First-principles data

Crystal & Space group & Case & Functional & Remark & Result & lab value \\
\hline
hexagonal La$_{2}$S$_{2}$HF & P-6m2, #187 & - & PBEsol & - & low-frequency dielectric constant 17 & - \\
trigonal Si$_{3}$C & P3m1, #156 & - & Tersoff (force field) & - & average volume per atom 14 Å3/atom & - \\
RuAl4 & P-6m2 & - & MS1 & - & average DOS within approximately ±0.2 eV of the Fermi level 0.426 states/eV per atom & - \\
CsLi2N & P1 & - & PBEsol & doubtful & average electronic part of the relative permittivity 6.971; n$_{avg}$ (long-wavelength limit, mean over directions) 2.640 & - \\
Cd4Hg2S4TeSe & P1 & +3% biaxial strain in the (001) plane & MACE-MPA-0 (machine-learned potential) & - & average volume per atom 30 Å3/atom & - \\
Na2MgSiSe4 & I-42m & - & HSE06 & - & computed minimum direct band gap 3.308 eV & - \\
Ba2PdCuAl6 & R-3m & - & PET-OMat-S (machine-learned potential) & - & Voigt–Reuss–Hill shear modulus 26.30 GPa; Young's modulus (Voigt–Reuss–Hill average) 69.03 GPa; elastic modulus C$_{11}$ 107.1 GPa; elastic modulus C$_{12}$ 51.10 GPa; elastic modulus C$_{13}$ 31.28 GPa; elastic modulus C$_{33}$ 111.8 GPa & - \\
rhombohedral Ta$_{2}$MoN$_{3}$ & R32, #155 & -1% uniaxial strain along [0001] & r²SCAN & - & lowest zone-center optical phonon frequency (negative if imaginary) 197.9 cm-1 & - \\
hexagonal TaMoInC & P-6m2, #187 & - & HSE03 & - & average DOS within approximately ±0.2 eV of the Fermi level 0.401 states/eV per atom & - \\
tetragonal NaHgPS$_{4}$ & I-4, #82 & - & r2SCAN+SOC & - & average volume per atom 27 Å3/atom & - \\
W & Pm-3n & +2.4% biaxial strain in the (110) plane & LDA & - & average volume per atom 16 Å3/atom & unstrained W (Pm-3n): volume = 16.42 Å³/atom (diffraction) \\
tetragonal ordered Mg$_{0.4}$Zn$_{0.6}$O & I-4m2, #119 & - & PET-OMat-S+D3(BJ) (machine-learned potential) & - & average volume per atom 12 Å3/atom & - \\